Within r2SCAN+rVV10, BaRh4Al4 (No. 129) is found to have a magnetic moment per atom of 0.00 Bohr magnetons per atom. The (100) surface plane of Ti2Fe4SnSi (No. 123) was studied in r2SCAN (remark: may be polar), where its surface energy per unit area equals 2.13 J m-2. Within r2SCANh, GdCuHg2Cd12S16 (No. 121) is found to have a cell volume per atom of 25.2 Å^3/atom. The (11-20) surface plane of Hf5BSb3 (No. 193) was studied in r2SCAN, where its surface energy per unit area equals 1.22 J m-2. The (10-14) surface plane of Sc2CO (No. 166) was studied in r2SCAN (remark: on (10−14), N next to Sc, H to C and Sc), where its r²SCAN barrier height ΔE‡ for dissociating adsorbed NH3 equals 0.46 eV and its transition-state energy ETS for dissociative adsorption of NH3 (r²SCAN) equals -0.33 eV. Within r2SCAN+rVV10, LiCaSb (No. 216) is found to have a theoretical density of 3.82 g/cm^3, a decomposition energy ΔEd (compound minus competing phases) of 176 meV per atom and a cohesive energy (E_coh) of 3.15 eV atom⁻¹. BeWO4N4 (No. 8) was studied in r2SCAN+rVV10, where its formation enthalpy equals -1.50 eV atom⁻¹. CaSc2Se4 (R-3m) was studied in HSE06, where its calculated minimum direct band gap equals 3.09 eV and its calculated E_gap with SO coupling equals 2.17 eV. L-antimony(III) oxyfluoride was studied in rev-vdW-DF2, where its cell volume per atom equals 17.7 Å^3/atom. Experiment gives SbOF (Pnma) a volume of 16.62 Å³/atom (diffraction). AuAl3As2Te2 (No. 115) was studied in r2SCAN+rVV10, where its theoretical density equals 5.44 g/cm^3, its decomposition energy ΔEd (compound minus competing phases) equals 57 meV per atom and its cohesive energy (E_coh) equals 3.69 eV atom⁻¹. W14Os3Ir15 (P1) was studied in r2SCAN, where its G equals 209 GPa and its Young's modulus E equals 527 GPa. BiV3O9 (C2221) was studied in HSE06, where its calculated electronic band gap equals 4.00 eV.